Calculated properties

When CdAl₂SiN₄ in I4̄2m (at p = 10 GPa) is calculated with r2SCAN meta-GGA, the computed E_g^dir is 3.884 eV.
We ran SCAN0 on magnesium aluminium oxide spinel in Fd3̄m (biaxially strained by -1.6% in the (111) plane) and found that its computed E_g^dir is 8.593 eV.
We ran r2SCAN+rVV10 on CaZrHf₂O₇ in C2 and found that its computed E_g^dir is 5.039 eV.
We ran HSE06 hybrid DFT on In₃Al₂P₄Sb in R3m and found that its computed E_g^dir is 0.257 eV.
When RbSnAs in R3m is calculated with HSE06 hybrid DFT, the computed E_g^dir is 0.875 eV and the harmonic mean of the directional hole effective masses is 0.299 m_0.
When SnSi₇ in Cm (biaxially strained by +0.8% in the (001) plane) is calculated with evGW0@r2SCAN, the computed E_g^dir is 1.139 eV.
We ran DD-RSH-CAM on Na₂HgSiS₃Te in Cm (at the lattice parameters of Ag₂HgSiS₃Te) and found that its computed E_g^dir is 2.622 eV.
When fluorite-type silicon(IV) oxide is calculated with HSE06 hybrid DFT, the computed E_g^dir is 3.589 eV. In experiments on SiO2 (P42/mnm), the optical gap is 8.75 eV (single crystal, 290 K, optical absorption threshold).
When BaPtTeO₆ in P312 is calculated with evGW@r2SCAN, the computed E_g^dir is 5.108 eV.
We ran r2SCAN+rVV10 on argentous fluoride in I4/mmm (at the lattice parameters of HgF) (remark: doubtful: the gap is so narrow that the bands may be crossed or inverted) and found that its computed E_g^dir is 1.118 eV. Experimentally, unstrained AgF (Fm-3m) has a smallest direct gap of 4.63 eV (single crystal, direct transition at zone centre).
When Na2CdSe2 in P3m1 (on the lattice of Na2CdS2) is calculated with DD-RSH-CAM, the computed E_g^dir is 2.076 eV.
When RbClF₆ in R3̄m (at the lattice parameters of RbBrF₆) is calculated with optB88-vdW, the computed E_g^dir is 3.016 eV.
We ran HSE06 hybrid DFT on Cu₂GaAlSe₄ in I4̄ (at the lattice parameters of Cu₂GaAlS₄) and found that its computed E_g^dir is 2.552 eV.
When MgCu₂GeTeSe₃ in Cm is calculated with r2SCAN-L, the computed E_g^dir is 0.206 eV.
When LiYAuTl in F4̄3m is calculated with HSE06 hybrid DFT, the computed E_g^dir is 1.255 eV.
We ran MN12-SX on calcite (calcium carbonate) (biaxially strained by +0.75% in the (101̄0) plane) and found that its computed E_g^dir is 7.355 eV.